At the DFT code (PBEsol) level, Si: silicon with 3 B and 1 Ga added, and 3 Si removed, in charge state −1, structure b163b7 shows an energy from the start of -0.93 eV.
At the DFT (r2SCAN) level, Ba3(PO4)2 in R-3m shows a volume of 14.7 Å³/atom. In experiments on Ba3(PO4)2 (R-3m), the volume is 14.63 Å³/atom (300 K, diffraction).
At the r2SCAN+rVV10 level, Cs2PtH4 in P42/mnm, No. 136 shows a formation energy of -0.48 eV/atom.
At the DFT (r2SCAN) level, Rb3KNb4N8 in P212121, No. 19 shows a density of 4.25 g/cm³, an energy above competing phases of 0 meV/atom and a cohesive energy of 5.19 eV/atom.
According to DFT (r2SCAN), ReMnRh2 in P4/mmm, No. 123 has a net magnetic moment of 0.00 μB/atom.
According to VASP (PBEsol with hybrid band edges), GaSb, doped with 10^19.4 cm⁻³ Zn, grown at 500 °C with anion share 0.65 has a log10 of the holes per cm³ of 19.40, an acceptor level of 0.0107 eV, a log10 of the compensating charge per cm³ of 14.78 and a supersaturation of -0.323 eV.
According to HSE06, with the vacuum from r2SCAN, a (110)-oriented fluorite ThO2 surface has an ionisation energy by HSE06 of 5.66 eV and an electron affinity by HSE06 of -0.47 eV.
According to r2SCAN+rVV10, SrPdAs in P63/mmc has a net magnetic moment of 0.00 μB/atom.
According to DFT (r2SCAN), KNiAs in Pnma, No. 62 (remark: the magnetic order is undecided) has a net magnetic moment of 0.10 μB/atom.
According to DFT (r2SCAN), SrAlB3O7 in Cmme, No. 67 has a net magnetic moment of 0.00 μB/atom.
According to VASP (PBEsol), Al-doped 4H-SiC (N_Al = 10^20.2 cm⁻³, T_growth = 2200 °C, anion share = 1) has a log10 of the holes per cm³ of 19.77, an acceptor level of 0.160 eV, a log10 of the compensating charge per cm³ of 16.23 and a supersaturation of -0.512 eV.
At the HSE06+D3 level, GaAlSe2 in R3m, No. 160 shows a formation energy of -0.74 eV/atom.